DFT results

crystal & symmetry & system & method & result & expt. \\
\hline
K3LiSiO4 & #14 & - & r²SCAN & G-modulus 19.8 GPa; Young's modulus (Y) 51 GPa & - \\
TiTa4Se2S6 & P63/mmc & - & r²SCAN+rVV10 & magnetic moment per atom 0.00 μB per atom & - \\
Ba3Lu2Bi2O11 & #166 & - & r²SCANh & formation energy -2.26 eV/atom & - \\
CrS2 & I-42d & - & r²SCAN+rVV10 & V/N 22.0 Å3/atom & - \\
LiCu3MnTeO6 & C2 & start: HSE06 & spin-polarised G0W0@HSE06 (with r²SCAN+U's spin-orbit coupling added) & G0W0(HSE06) quasiparticle gap including SOC 2.58 eV; splitting between majority- and minority-spin CBMs (HSE06-based G0W0, SOC included) 0.00 eV; HSE06+G0W0+SOC energy of the lowest empty d level relative to the conduction band minimum 3.28 eV & - \\
ZrSn2O4 & #139 & - & HSE06 & calculated minimum direct band gap 1.76 eV; calculated E_g (with SOC) 1.46 eV & - \\
Fe5O7 & #8 & - & r²SCAN+U & net moment per magnetic atom from an unconstrained noncollinear calculation 0.80 μ_B & - \\
V2SF4 & #129 & - & r²SCAN & G-modulus 16 GPa; Young's modulus (Y) 40 GPa & - \\
Ca2NiP2 & #12 & ISPIN = 1 & r²SCAN+rVV10 & crystallographic density D_x 3.51 g/cm^3; cohesive energy 4.33 eV/atom; DOS at E_F 0.368 per eV per atom & - \\
Ta2O2N & #5 & - & r²SCAN & magnetic moment per atom 0.00 μB per atom & - \\
Y3MoN5 & #186 & - & r²SCAN & formation energy -1.48 eV/atom & - \\
ZnGaAsPo & #160 & - & r²SCAN & K_0 54 GPa & - \\
Rb6Ba2CaI12 & R-3 & (3-1-21) surface & r²SCAN & surface energy per unit area 0.14 J/m^2 & - \\
vanadium nitride & #194 & - & r²SCAN & K_0 273 GPa & VN (Fm-3m): bulk modulus 267.7 GPa (film, from elastic constants measured by line-focus acoustic microscopy) \\
CoAl2Se4 & #121 & - & r²SCAN+rVV10 & calculated minimum direct band gap 1.46 eV & - \\
RuNb2O6 & #19 & - & r²SCAN & calculated minimum direct band gap 1.47 eV & - \\